Crystal  Symmetry  Case  Method  Remark  Result  observed
ordered Ba0.5Sr0.5RuO3  Amm2  -  DFT-PBEsol  -  formation energy -1.84 eV per atom  -
CsRbSnBr6  F-43m  -  PET-OMat-S (machine-learned potential)  without LO-TO splitting  highest zone-center phonon frequency 197 cm⁻¹  -
Cd3Se2Te  P6_3mc  -  HSE06@PBE  -  calculated smallest direct gap 0.822 eV  -
Nb3WO8  Cmmm  +1.5% equibiaxial strain in (100)  DFT-r2SCAN  -  longest distance from O to its first shell of neighbours 2.118 Å; strain normal to the (100) plane -0.531 %  -
CaPbZr2O6  P4/mmm  -  DFT-PBE  -  calculated smallest direct gap 3.416 eV  -
half-Heusler ScPdSb  F-43m  -  DFT-r2SCAN  without LO-TO splitting  highest zone-center phonon frequency 216 cm⁻¹  -
Sr2SnTiO6  I4/m  -  PET-MAD-S 1.6 (machine-learned potential)  -  volume 12.6 Å³ per atom  -
CoAl2  P-3m1  -  PET-OMat-S (machine-learned potential)  -  volume 13.7 Å³ per atom  -
Fe2CoPd  P4/mmm  under +3% shear between [100] and [001]  DFT-PBEsol  -  density of states within about 0.2 eV of the Fermi level 0.972 states/eV per atom; mean Fermi velocity 3.538 10⁵ m/s; spin polarisation near the Fermi level -64.84 %; largest spin moment on one atom 2.707 μB; energy relative to the unstrained cell 4.236 meV/atom; shear stress 3.686 GPa  -
Cu3TaAs2I2  Cmm2  +0.75% equibiaxial strain in (010)  PW91  -  mean electron effective mass 1.28 electron masses  -
InSbS4  Cmmm  -  MACE-MPA-0 (machine-learned potential)  -  lowest optical phonon at the zone centre (negative if imaginary) -88.21 cm⁻¹  -
stannite copper manganese tin sulfide  I-42m  +0.75% equibiaxial strain in (100)  DFT-PBE  -  net magnetic moment 0.61 μB per atom  unstrained Cu2MnSnS4 (I-42m): saturation moment per atom 0.5875 μB (in a saturating field, 1.4 K, vibrating-sample magnetometry)
MoTe2  -  sheet, +2.4% biaxial strain in its plane  DFT-PBEsol  -  electron affinity 4.04 eV  -
α-vanadium pentoxide  -  -  HSE03  -  calculated smallest direct gap 3.331 eV  smallest direct gap 2.3 eV (powder, diffuse reflectance)
ScTaPd6  P4/mmm  +4.5% [001] uniaxial strain, lateral dimensions fixed  DFT (LDA)  doubtful  density of states within about 0.2 eV of the Fermi level 0.240 states/eV per atom  -
C15 ZrZn2  -  -  PW91  -  density of states within about 0.2 eV of the Fermi level 1.277 states/eV per atom  -
ordered Cs0.5Rb0.5Fe2As2  Cmmm  -2.4% equibiaxial strain in (100)  DFT-PBE  -  longest distance from Cs to its first shell of neighbours 3.735 Å; strain normal to the (100) plane 1.334 %  -
MoGeSi  I4mm  +3% equibiaxial strain in (001)  DFT-PBE  -  strain normal to the (001) plane -1.096 %  -
Pb6S5Se  P-3m1  +3% equibiaxial strain in (0001)  DFT-PBE  -  energy relative to the unstrained cell 11.33 meV/atom; mean in-plane stress, positive in tension 2.170 GPa  -
Co6PtNi  P4/mmm  -  vdW-DF-cx  -  formation energy 0.00 eV per atom  -
Ni2AsI  -  two-dimensional crystal  PW91  -  density of states within about 0.2 eV of the Fermi level 1.430 states/eV per atom; spin polarisation near the Fermi level -9.35 %; largest spin moment on one atom 0.322 μB  -
AgBiAsI  R3m  -  MACE-MPA-0+D3(BJ) (machine-learned potential)  without LO-TO splitting  highest zone-center phonon frequency 150 cm⁻¹  -
ordered Ge0.5Sn0.5O2  Cmmm  -  rigid-ion Morse (force field)  -  volume 10.6 Å³ per atom  -
ordered AuCl0.5Br0.5  P3m1  -  optB88-vdW  -  volume 25.7 Å³ per atom  -